{"formula": "zincblende gallium bismide (110) surface", "case": "6.7 Å slab", "xc": "RPBE", "density of electronic states g(E) within roughly 0.2 eV on either side of the Fermi level [states/eV per atom]": 0.160}
{"formula": "ordered In₀.₇₅Al₀.₂₅As (010) surface", "sg": "Cm", "case": "8.4 Å slab", "xc": "HSE06@PBE", "ionization potential [eV]": 5.36}
{"formula": "beta-nickel monohydride (001) surface", "case": "5.5 Å slab", "xc": "DFT (PBE)", "remark": "doubtful", "density of electronic states g(E) within roughly 0.2 eV on either side of the Fermi level [states/eV per atom]": 0.611}
{"formula": "ordered AlP₀.₅As₀.₅ (11-20) surface", "sg": "P3m1", "case": "5.9 Å slab", "xc": "HSE06@PBE", "calculated bandgap [eV]": 1.80}
{"formula": "B2 rhodium aluminide (110) surface", "sg": "Pm-3m", "case": "8.5 Å slab", "xc": "DFT (PBE)", "surface energy per unit area [J m⁻²]": 1.78}
{"formula": "1T-titanium(IV) selenide", "sg": "P-3m1", "case": "sheet, thickness 1 layer", "xc": "MACE-MPA-0 (machine-learned potential)", "remark": "doubtful: it includes the strain energy of another functional's geometry", "formation energy [eV atom⁻¹]": -1.10}
{"formula": "Ca4Te3Se", "sg": "Pm-3m", "xc": "DFT (PBEsol)", "a-axis lattice constant [Å]": 6.204}
{"formula": "hafnium orthosilicate", "sg": "Fmmm", "xc": "DFT (PBEsol)", "a-axis lattice constant [Å]": 5.567, "b-axis lattice constant [Å]": 13.53, "c lattice constant [Å]": 14.96, "ρ [g/cc]": 3.190, "mean distance to the closest neighbouring atom [Å]": 1.721, "mean bond length at the Si site for 4-fold coordination [Å]": 1.632, "measured": "HfSiO4 (tetragonal, I41/amd): density = 7 g/cm³ (298 K)"}
{"formula": "Na₂FeZnAs₂", "sg": "P-4m2", "case": "neutral iron on the arsenic site (Fe_As), 24-atom cell, μi = μi(pure element)", "xc": "DFT (PBEsol)", "remark": "not the ground state", "formation energy E_f [eV]": 2.87}
{"formula": "ScGe₂SbTe₅", "sg": "P3m1", "case": "neutral germanium-site vacancy (V_Ge) (site 2 of 2), 36 atoms per supercell", "xc": "rVV10", "calculated widest DOS gap near the Fermi level EF [eV]": 0.419, "calculated HOMO-LUMO gap [eV]": 0.000}
{"formula": "W₃GeSi₅", "sg": "Cm", "xc": "DFT (PBEsol)", "separation of the closest pair of atoms [Å]": 2.581}
{"formula": "CoNi₃Si₈", "sg": "Pm-3m", "case": "gallium substituting for silicon (Ga_Si), 1/16 substitution", "xc": "DFT (PBE)", "a-axis lattice constant [Å]": 5.419, "average distance from the dopant site to its 4 nearest neighbors [Å]": 2.400, "volume change per atom [%]": 0.763}
{"formula": "Al₃PAs₂", "sg": "I-4m2", "case": "neutral arsenic on the aluminum site (As_Al) (next to 4 As), 30 atoms per supercell", "xc": "r2SCAN meta-GGA", "average outward displacement of the defect's nearest neighbors [Å]": 0.144, "largest displacement of a host atom [Å]": 0.144}
{"formula": "trigonal tellurium", "sg": "P3₂21", "xc": "DFT (PBEsol)", "mean atomic volume [Å³ per atom]": 31.7, "measured": "volume = 33.99 Å³/atom (diffraction)"}
{"formula": "CoPt₂NiSi₂ (11-20) surface", "sg": "R3m", "case": "7.7 Å slab", "xc": "DFT-LDA", "remark": "doubtful: it includes the strain energy of another functional's geometry", "surface energy per unit area [J m⁻²]": 2.44}
{"formula": "RbF", "sg": "Fm-3m", "case": "(001) surface, 13.7 Å film", "xc": "SevenNet-0 (machine-learned potential)", "surface energy per unit area [J m⁻²]": 0.15}
{"formula": "C54 titanium digermanide (100) surface", "sg": "Fddd", "case": "7.4 Å slab", "xc": "DFT (PBE)", "calculated bandgap [eV]": 0.00, "measured": "bulk TiGe2 (Fddd): band gap = 0 eV (metallic, no gap)"}
{"formula": "ordered Sn₀.₂₅Si₀.₇₅ (11-20) surface", "sg": "P3m1", "case": "film thickness: 8.0 Å, termination: H", "xc": "DFT (PBEsol)", "E_surf with the bulk solid and H₂ molecules as reference states [J m⁻²]": 0.134}
{"formula": "MgPbO3", "sg": "R3c", "case": "(11-20) surface, 10.8 Å film", "xc": "SCAN", "remark": "doubtful: it includes the strain energy of another functional's geometry", "surface energy per unit area [J m⁻²]": 1.39}
{"formula": "SrO", "case": "(001) film, about 13 Å thick, with Cd for the outermost Sr", "xc": "DFT (PBEsol)", "E_vac − E_CBM [eV]": 5.24}
{"formula": "GST-124", "sg": "R-3m", "xc": "PET-OMat-S (machine-learned potential)", "formation energy [eV atom⁻¹]": 0.01, "measured": "formation enthalpy = -79.14 kJ/mol (layered tetradymite-like, 298 K, silver-saturated, extrapolated from 455-505 K, EMF of galvanic cells)"}
{"formula": "TiPd2PtSi3Ge", "sg": "Pm", "xc": "DFT (PBEsol)", "ρ [g/cc]": 8.439, "mean distance to the closest neighbouring atom [Å]": 2.475, "a-axis lattice constant [Å]": 5.830, "b-axis lattice constant [Å]": 3.200, "c lattice constant [Å]": 6.462, "∠(a, c) of the conventional cell [degrees]": 90.44}
{"formula": "sodium yttrium oxide", "sg": "R-3m", "xc": "HSE06@PBE", "calculated bandgap [eV]": 5.88}
{"formula": "HfO2", "sg": "Pca21", "case": "(100) surface, 10.4 Å film", "xc": "WC", "remark": "doubtful: it includes the strain energy of another functional's geometry", "surface energy per unit area [J m⁻²]": 1.67}